First-principles data

At the r²SCAN level, Cu (Fm-3m) shows a volume of 11.5 Å³/atom. As measured, it has a volume of 11.58 Å³/atom (diffraction).
According to GW (G0W0@PBEsol), HInO2 (Pmn21) has a calculated smallest direct gap of 3.393 eV. Experiment gives it an optical gap of 3.7 eV (at an unstated temperature, by diffuse reflectance, on a powder).
At the PET-OMat-S+D3(BJ) (machine-learned potential) level, hexagonal InGaSSe (P-6m2, no. 187) shows a volume of 25.3 Å³/atom.
According to GGA-PBEsol, monoclinic PtNi<sub>3</sub>Pb<sub>2</sub>Si<sub>2</sub> (platinum nickel lead silicide) (Pm, no. 6) (in the unit cell of PtNi<sub>3</sub>Ge<sub>2</sub>Si<sub>2</sub>) has a density of states within about 0.2 eV of the Fermi level of 0.272 states/eV per atom.
According to DFT-LDA, Ni (Fm-3m) has a magnetic moment of 0.60 μB/atom. When it is measured, the saturation moment per atom is 0.61 μB (fcc).
At the GGA-PBEsol level, a 2D sheet of ZnGeSe<sub>2</sub> (remark: doubtful) shows an electron affinity of 5.27 eV.
According to SevenNet-0 (machine-learned potential), InGa2P3 (P3m1) has a volume of 22.6 Å³/atom.
According to GGA-PBEsol, monoclinic Mg<sub>10</sub>TlIn intermetallic (C2, no. 5) (ε<sub>biax</sub> = -2.4% in the (001) plane) (remark: doubtful) has an energy relative to the unstrained cell of 6.245 meV/atom.
At the GGA-PBE level, In5GaN6 (Pmm2) (remark: doubtful) shows an elastic Debye temperature of 394.0 K.
According to GGA-PBEsol, monoclinic ZrTi<sub>5</sub>N<sub>6</sub> (zirconium titanium nitride) (C2/m, no. 12) (uniaxial strain ε = +1.5% along [100]) has a density of states within about 0.4 eV of the Fermi level of 0.412 states/eV per atom, an energy relative to the unstrained cell of 2.791 meV/atom and a uniaxial stress, positive in tension of 6.208 GPa.
At the GGA-PBEsol level, monoclinic LiBSe<sub>2</sub> (Cm, no. 8) shows a shortest distance from Li to its first shell of neighbours of 2.503 Å and a longest distance from Li to its first shell of neighbours of 2.589 Å.
According to RPBE, RuMnO4 (Cmmm) (remark: doubtful) has a formation energy of -1.33 eV/atom.
At the GGA-PBEsol level, trigonal NaLiTa<sub>2</sub>O<sub>4</sub> (sodium lithium tantalum oxide) (P-3m1, no. 164) (ε<sub>biax</sub> = +1.6% in the (0001) plane) shows an energy relative to the unstrained cell of 8.486 meV/atom and a mean in-plane stress, positive in tension of 8.129 GPa.
At the GGA-PBEsol level, hexagonal Li<sub>2</sub>Be<sub>2</sub>AsSb (P-6m2, no. 187) (remark: doubtful) shows an electron effective mass of 0.21 m_e.
According to SCAN, a 2D sheet of BiSbSe<sub>3</sub> has a calculated smallest direct gap of 1.021 eV.
According to GGA-PBEsol, VNbO4 (I-4m2) has a magnetic moment of 0.30 μB/atom.